Calculated properties

Sr2VO3 (C2/m) by PBEsol => ΔH$_{f}$ -2.35 eV/atom
rutile-type ruthenium dioxide, under +3% shear between [110] and [001] by r2SCAN => N(E) within ~0.2 eV of E$_{F}$ 0.510 states/eV per atom, strain energy 3.560 meV atom⁻¹, shear stress component 3.648 GPa
CaBi2O6 (P-31m) by r2SCAN => C$_{33}$ 90.59 GPa, C$_{44}$ 42.75 GPa, isotropic Poisson ratio (VRH) 0.294, longitudinal sound velocity v$_{l}$ (polycrystalline) 4.651 km/s, transverse sound velocity v$_{t}$ of the polycrystalline aggregate 2.513 km/s, θ$_{D}$^el 339.9 K
TaCu6Al5 (Cmmm) by HSE06 => ΔH$_{f}$ -0.12 eV/atom
orthorhombic IrCo$_{5}$Ni (Cmmm) by r2SCAN (remark: doubtful) => ΔH$_{f}$ 0.00 eV/atom
Hf2RuPdP2 (I-42d) by PET-MAD-S 1.6 (machine-learned potential) (remark: without LO-TO splitting) => maximum zone-center phonon frequency (no LO-TO splitting) 307 1/cm
trigonal Mo$_{3}$Co$_{2}$NiSi$_{3}$ (P3m1) by r2SCAN => lattice parameter along the a axis 3.795 Å, c 10.20 Å, crystal density 7.167 g/cm³, average nearest-neighbour interatomic distance 2.341 Å
rhombohedral tungsten trioxide (WO$_{3}$) (R$\bar{3}$c) by r2SCAN => average volume per atom 13.1 Å3/atom; vs expt.: WO3 (P21/c): volume = 13.24 Å³/atom (diffraction)
orthorhombic IrNiAg$_{2}$Al$_{6}$ (Amm2) by PBEsol => calculated E$_{g}$ 0.00 eV
InAlTe2 (Cm), -1.5% uniaxial strain along [100] by r2SCAN => calculated E$_{g}$ 0.82 eV
monoclinic Ti$_{2}$Si$_{2}$O$_{7}$ (C2/m), uniaxially strained by +0.75% along [010] by MS-B86bl => N(E) within ~0.4 eV of E$_{F}$ 0.280 states/eV per atom, spin polarization ratio near the Fermi energy 99.70 %, maximum atom-resolved spin moment 0.898 μ_B
tetragonal Ti$_{4}$RhCo$_{3}$ (P4/mmm) by PBEsol+SOC => N(E) within ~0.2 eV of E$_{F}$ 1.184 states/eV per atom, maximum atom-resolved spin moment 0.925 μ_B, magnitude of the largest atomic orbital magnetic moment 0.039 μ_B
tetragonal WV$_{2}$O$_{6}$ (P4$_{2}$/mnm), uniaxially strained by -1.5% along [100] by PBEsol => average volume per atom 10.2 Å3/atom; vs expt.: unstrained WV2O6 (P42/mnm): volume = 10.55 Å³/atom (diffraction)
ZrN (P-62m), on the lattice of ZrO by r2SCAN => C$_{33}$ 483.6 GPa, C$_{44}$ 125.2 GPa, isotropic Poisson ratio (VRH) 0.319, longitudinal sound velocity v$_{l}$ (polycrystalline) 7.262 km/s, transverse sound velocity v$_{t}$ of the polycrystalline aggregate 3.744 km/s, θ$_{D}$^el 532.4 K; vs expt.: unstrained ZrN (Fm-3m): Poisson's ratio = 0.22 (sound velocity), Debye temperature = 515 K (calorimetric)
tetragonal V$_{5}$CoSi$_{2}$ (P$\bar{4}$m2) by TM => N(E) within ~0.2 eV of E$_{F}$ 0.759 states/eV per atom
ScAgGe2 (P4/nmm) by HSE06 => min. optical phonon freq. at Γ (imag. as negative) 59.44 1/cm
trigonal RbNaIrF$_{6}$ (P312) by vdW-DF2 => ΔH$_{f}$ -2.40 eV/atom
orthorhombic NaSr$_{2}$Ca$_{2}$B$_{3}$N$_{6}$ (Fmmm) by HSE06 => ΔH$_{f}$ -1.10 eV/atom
tetragonal ordered Zr$_{0.8}$Ti$_{0.2}$Mg (P4/mmm), ε$_{biax}$ = +2% in the (001) plane by r2SCAN => perpendicular strain ε$_{⊥}$ along the (001) normal -2.752 %
tetragonal NiCo$_{3}$ (P4/nmm) by PBEsol+DMFT => calculated E$_{g}$ 0.00 eV
monoclinic Li$_{3}$GaH$_{6}$ (C2/m) by DD-r2SCANH => calculated E$_{g}$ (direct) 4.191 eV
tetragonal Sr$_{2}$Sc$_{2}$O$_{5}$ (P4/mmm) by HSE06 (remark: doubtful: it includes the strain energy of another functional's geometry) => ΔH$_{f}$ -3.28 eV/atom
tetragonal Zr$_{3}$VCN$_{3}$ (P4/mmm) by LDA (remark: not the ground state) => calculated E$_{g}$ 0.00 eV
monoclinic Nb$_{3}$NiO$_{8}$ (Cm), in the unit cell of V$_{3}$NiO$_{8}$ by PBEsol (remark: doubtful: a control may not isolate what it is meant to, or may not be quite as described) => net spin moment 0.09 μ_B/atom
SrZn7O8 (P3m1), on the lattice of CaZn7O8 by r2SCAN => average nearest-neighbour interatomic distance 1.974 Å, mean bond length between the Sr site and its 4 nearest neighbours 2.303 Å
gamma-nitrogen, under 2 GPa pressure by HSE06+BSE => E$_{b}$^exc of the direct-exciton ground state 4.935 eV, lowest bright exciton energy 7.553 eV, n at 589 nm including e–h interaction 1.480; vs expt.: N2 (solid) at ambient pressure: refractive index = 1.22 (at 488 nm, 60 K)
MoVSSe₃ (#156) by rev-vdW-DF2 => crystal density 5.983 g/cm³, average nearest-neighbour interatomic distance 2.472 Å, lattice parameter along the a axis 3.281 Å, c 12.38 Å, mean bond length between the Mo site and its 6 nearest neighbours 2.498 Å
CaMg6Pr (P-6m2) by PBEsol+SOC => N(E) within ~0.2 eV of E$_{F}$ 1.724 states/eV per atom, maximum atom-resolved spin moment 2.100 μ_B, magnitude of the largest atomic orbital magnetic moment 2.656 μ_B
tetragonal Ba$_{3}$InO$_{4}$F (I4/mcm) by r2SCANh => calculated E$_{g}$ 4.62 eV
rhombohedral Na$_{2}$MnTeO$_{6}$ (R3), antiferromagnetic order between adjacent (10$\bar{1}$1) planes by r2SCAN => calculated E$_{g}$ 2.76 eV
tetragonal Hf$_{8}$NiCo$_{3}$ (P4/mmm) by PET-OMat-S (machine-learned potential) => min. optical phonon freq. at Γ (imag. as negative) 28.42 1/cm
orthorhombic K$_{2}$PdSe$_{2}$ (Immm) by HSE06 => calculated E$_{g}$ (direct) 2.350 eV